Simulation summary

Compound & Symmetry & Case & observed & Method & Remark & Result \\
\hline
cesium hexachloropalladate(IV) & Fm-3m & - & - & PET-MAD-S 1.6 (machine-learned potential) & - & ΔE$_f$ -1.46 eV atom⁻¹ \\
CuSn$_4$ & Ccce & (010) slab, thickness t = 12.1 Å & - & PBE+D3(BJ) & doubtful: it includes the strain energy of another functional's geometry & surface energy γ 0.58 J/m² \\
CInTi$_2$ MAX phase & - & (11-20) slab, thickness t = 4.7 Å & - & DFT-r2SCAN & - & work function 3.80 eV \\
CsGaTe$_2$ & C2/c & point defect Vac$_{\mathrm{Cs}}^{×}$ (10-fold site), 32 atoms/cell & - & DFT-PBEsol & - & mean outward relaxation of the nearest neighbours around the defect -0.001 angstrom; largest displacement magnitude among host-lattice atoms 0.084 angstrom \\
ordered Sc$_{0.5}$In$_{0.5}$N & - & (110) film, film thickness ~9 Å, {100}-oriented with respect to the parent cubic axes, Al in place of the outermost Sc & - & DFT-PBEsol & - & CBM depth below vacuum 4.18 eV \\
Cd$_2$HgS$_2$Te & P3m1 & (11-20) slab, thickness t = 8.6 Å & - & Stillinger-Weber (force field) & - & surface energy γ 0.67 J/m² \\
rock-salt InN & Fm-3m & neutral In interstitial, 32-atom cell, N-rich & - & DFT-PBEsol & doubtful & formation enthalpy 7.89 eV \\
Li2MgPb & P63/mmc & (0001) surface, 4.3 Å film & - & DFT-PBEsol & - & CBM depth below vacuum 2.57 eV \\
ordered In$_{0.5}$Al$_{0.5}$N & P3m1 & point defect Fe$_{\mathrm{Al}}$, at a (0001) biaxial strain of +1.6% (ordered structure's axes), site fraction 1/9 & - & DFT-PBEsol & - & unit-cell edge length a 3.360 angstrom; lattice parameter c 5.400 angstrom; mean distance between the dopant and its 4 nearest neighbours 2.030 angstrom; lattice volume change on a per-atom basis 0.059 % \\
C$_3$NTi$_4$ & R-3m & (11-20) slab, thickness t = 6.0 Å & - & DFT-r2SCAN & - & electronic density of states near the Fermi level (within about 0.2 eV) 0.443 states/eV per atom \\
calcite lutetium borate & R-3c & - & volume = 11.31 Å³/atom (diffraction) & SevenNet-l3i5 (machine-learned potential) & - & atomic volume 11.4 Å^3/atom \\
CGa$_2$O & R3m & (11-20) slab, thickness t = 9.9 Å & - & DFT-r2SCAN & doubtful: the cells may differ in a second way, such as a distortion that only some of them made, so their differences needn't come from the stated change & CBM depth below vacuum 4.37 eV \\